Simulation summary

With PET-OMat-S (machine-learned potential), we obtain for orthorhombic Ti-Zn-Sn compound Ti2ZnSn in Pmmm, No. 47 a volume of 17.5 Å³/atom. Calculations on C15 HfV2 with r2SCAN+SOC yield a density of states within about 0.2 eV of the Fermi level of 2.202 states/eV per atom. With HSE06@PBE, we obtain for monoclinic ZnGeO2 in C2/m, No. 12 (at 3 GPa) a computed smallest direct gap of 2.671 eV. Calculations on HfGeO4 in I41md with optB86b-vdW yield a mean electron mass of 0.33 m_e. Calculations on tetragonal thallium manganese fluoride Tl3Mn2F7 in I4/mmm, No. 139 with PBE+U yield a lattice constant a of 4.302 Å and a lattice constant c of 22.68 Å. Calculations on trigonal cadmium zinc sulfide Cd2ZnS3 in P3m1, No. 156 with HSE06@PBE yield a computed smallest direct gap of 2.211 eV. With HSEsol, we obtain for hexagonal B3N2As in P-6m2, No. 187 a computed smallest direct gap of 0.315 eV. Calculations on monoclinic Zr5CN4 in C2/m, No. 12 (+2% biaxial strain in the (001) plane) with MACE-MPA-0 (machine-learned potential) yield a volume of 12.7 Å³/atom. Calculations on rhombohedral ordered Hg0.5Mg0.5Se0.5Te0.5 in R3m, No. 160 with WC (remark: doubtful: the gap is so narrow that the bands may be inverted) yield a hole mass (harmonic mean over directions) of 0.072 m_e. Calculations on hcp Fe with EAM (force field) (remark: without LO-TO splitting) yield a top optical phonon of 231 cm-1. Calculations on orthorhombic zirconium molybdenum titanium silicide ZrMoTi2Si4 in Pmm2, No. 25 with r2SCAN+rVV10 (remark: doubtful: it includes the strain energy of another functional's geometry) yield an energy of formation of -0.43 eV/atom. With PBEsol, we obtain for tetragonal barium chromium antimonide BaCrSb2 in I4/mmm, No. 139 (-0.8% uniaxial strain along [001]) a net moment of 0.00 μB/atom. Calculations on tetragonal ordered Mg0.5Zn0.5O in P4/mmm, No. 123 (+1.5% biaxial strain in the (001) plane) with PBE0@PBE yield a computed smallest direct gap of 5.073 eV. Measurements on Mg0.5Zn0.5O (alloy, P63mc) find a band gap of 4.5 eV (film). Calculations on trigonal WReS3Se in P3m1, No. 156 with LDA (remark: doubtful: it includes the strain energy of another functional's geometry) yield an energy of formation of -0.76 eV/atom. With PBEsol+D3(BJ), we obtain for monoclinic As3Sb in Pm, No. 6 a volume of 22.5 Å³/atom. With RPBE, we obtain for a sheet of Ge (remark: without LO-TO splitting) a top optical phonon of 293 cm-1. Calculations on orthorhombic gadolinium ruthenium carbide Gd3Ru8C6 in Fmmm, No. 69 with PBE+U yield a volume of 13.1 Å³/atom. With HSEsol, we obtain for trigonal SnSSe in P-3m1, No. 164 a computed smallest direct gap of 1.593 eV. Calculations on Ga2Al2N3Sb in P3m1 with PBEsol (remark: doubtful: it includes the strain energy of another functional's geometry) yield an energy of formation of -0.72 eV/atom. Calculations on a sheet of HfNBr (+3% biaxial strain in its plane) with PBEsol yield an electron affinity of 4.55 eV. Calculations on triclinic ordered MgS0.25Se0.25Te0.5 in P1, No. 1 with PET-OMAD-S (machine-learned potential) yield an energy of formation of -1.05 eV/atom. Calculations on triclinic ordered GaP0.25As0.25Sb0.5 in P1, No. 1 with LDA (remark: doubtful: it includes the strain energy of another functional's geometry) yield an energy of formation of -0.19 eV/atom. With Tersoff (force field), we obtain for BC8 C a volume of 5.4 Å³/atom. Experiment gives C (Fd-3m) a volume of 5.67 Å³/atom (293 K, diffraction). Calculations on hexagonal yttrium titanium oxide Y3TiO6 in P-62m, No. 189 (+0.75% biaxial strain in the (0001) plane) with LDA yield a computed band gap of 0.00 eV.